compound  symmetry  case  theory  remark  result  experiment
monoclinic AcMnOTe2  C2/m, #12  neutral H at an interstitial site (H_i), calculated in a cell of 30 atoms  PBEsol  not the ground state  largest displacement magnitude among host-lattice atoms 0.171 Å  -
pyrite-type RuO2  -  P substituting for Ru (P_Ru), 1 out of 8  r²SCAN  -  DOS near EF (about ±0.4 eV) 0.586 states/eV per atom  -
Sc4Ni5Zn  P4/mmm  -  PBEsol  -  E_f -0.45 eV per atom  -
monoclinic Na2BiSbTe4  P2/m, #10  neutral Sb-on-Bi antisite defect (Sb_Bi), calculated in a cell of 32 atoms  DD-RSH-CAM  -  calculated largest gap near EF 1.234 eV; calculated HOMO-LUMO gap 1.234 eV  -
orthorhombic Ba3Rh  Cmcm, #63  -  AM05  doubtful: it includes the strain energy of another functional's geometry  E_f -0.08 eV per atom  -
rhombohedral Ga3Al3B2P8  R3m, #160  -  PBEsol  -  E_f -0.29 eV per atom  -
tetragonal BaPbTa2O6  P4/mmm, #123  -  r²SCAN  -  DOS near EF (about ±0.4 eV) 0.339 states/eV per atom  -
hexagonal SrTiSn3  P63/mmc, #194  -  PBEsol  -  atomic volume 25.7 Å³/atom  -
orthorhombic In3GaTeSe3  Pmn21, #31  neutral Ga self-interstitial (Ga_i), 32-atom supercell, referenced to the pure elements  LDA  doubtful: it includes the strain energy of another functional's geometry  ΔEf 0.74 eV  -
CuAu-I-type MnPd  -  As substituting for Pd (As_Pd), 1 out of 16  PBEsol  -  DOS near EF (about ±0.4 eV) 0.526 states/eV per atom; net spin magnetic moment per cell 0.000 μB; max. atomic spin moment ms 3.647 μB  -
orthorhombic Pd6NiIn5 (001) surface  Immm, #71  19.4 Å thick  r²SCAN  -  DOS near EF (about ±0.2 eV) 0.456 states/eV per atom  -
OsSi2  Cmce  -  optB88-vdW  -  calculated largest gap near EF 0.598 eV; calculated HOMO-LUMO gap 0.598 eV  band gap 1.4 eV (thermal activation of high-temperature resistivity)
monoclinic Co2Ni3PtSi6  Pm, #6  -  PBEsol  -  DOS near EF (about ±0.4 eV) 0.279 states/eV per atom; ΔE_mix vs. P21/m CoNi2Si3 and P21/m CoPt2Si3 11.61 meV/atom  -
triclinic Li2IrI3Br3  P1, #1  -  r²SCAN+D3(BJ)  -  E_f -1.01 eV per atom  -
V3Ni  Pm-3n  Zr substituting for V, 1 in 24  HSE06  -  energy of substitution 0.85 eV  -
orthorhombic Pb5CdSe3Te3  Pmm2, #25  neutral missing Te atom (V_Te) (site 3 of 3), 24-atom supercell, referenced to the pure elements  SevenNet-0 (machine-learned potential)  -  ΔEf 1.01 eV  -
tetragonal Sc2In3  P4/m, #83  neutral missing In atom (V_In) (next to 4 In and 8 Sc), calculated in a cell of 30 atoms  WC  -  DOS near EF (about ±0.4 eV) 0.776 states/eV per atom  -
La6PtSe5  C2/m  (010) surface, 12.8 Å film  r²SCAN  -  calculated band gap Eg 0.00 eV  -
monoclinic Zn2SnSiO6  C2, #5  Pb substituting for Sn (Pb_Sn), 1 out of 4  SCAN0  -  calculated largest gap near EF 4.125 eV; calculated HOMO-LUMO gap 4.125 eV  -
orthorhombic Hf2TiNi2 (001) surface  Immm, #71  12.6 Å thick  LDA  -  DOS near EF (about ±0.2 eV) 1.315 states/eV per atom  -
trigonal Co2AlSi2  P-3m1, #164  Ga substituting for Si (Ga_Si), 1 out of 18  r²SCAN  -  energy of substitution 0.59 eV  -
trigonal Ga8P3As2Sb3  P3m1, #156  neutral P self-interstitial (P_i), 48-atom supercell, referenced to the pure elements  PBEsol  -  ΔEf 1.75 eV  -
CaCl2  -  (101) film, ≈14 Å thick, Cl → Br substitution at the outermost Cl sites  HISS  -  calculated band gap Eg 6.22 eV  -
NaPSe3  C2/m  (010) surface, 7.7 Å film  HSE06  -  calculated band gap Eg 2.07 eV  -
orthorhombic In4GaAs4Sb  Imm2, #44  neutral Ga-on-In antisite defect (Ga_In) (site 1 of 4), 30-atom supercell, referenced to the pure elements  SCAN+rVV10  doubtful: it includes the strain energy of another functional's geometry  ΔEf 0.02 eV  -
rhombohedral Zr4NbN5  R-3m, #166  neutral missing Zr atom (V_Zr) (site 2 of 2), calculated in a cell of 30 atoms  r²SCAN  -  DOS near EF (about ±0.4 eV) 0.310 states/eV per atom  -
YPd6Zn5  -  (010) film, thickness ≈ 12 Å, indexed as {110} in the underlying tetragonal cell, Li substituted for the outermost Pd  r²SCAN  -  work function Φ 3.73 eV  -
tetragonal Y2Sc2CSb2  I4/mmm, #139  neutral missing C atom (V_C), 35-atom supercell, referenced to the pure elements  r²SCAN  -  ΔEf 2.00 eV  -
orthorhombic InGa3As4  Amm2, #38  -  HSE12s+SOC  -  calculated band gap Eg 0.90 eV  In0.25Ga0.75As (alloy, F-43m): band gap 1.18 eV (film, strained on GaAs, optical measurement)
monoclinic Ta3W2Mo  Pm, #6  -  HSEsol  -  DOS near EF (about ±0.4 eV) 0.636 states/eV per atom  -
rhombohedral CaCu3S3  R-3, #148  -  PBEsol  -  DOS near EF (about ±0.4 eV) 0.622 states/eV per atom  -
monoclinic Hf2Se3Te  Pm, #6  -  rVV10  -  E_f -1.14 eV per atom  -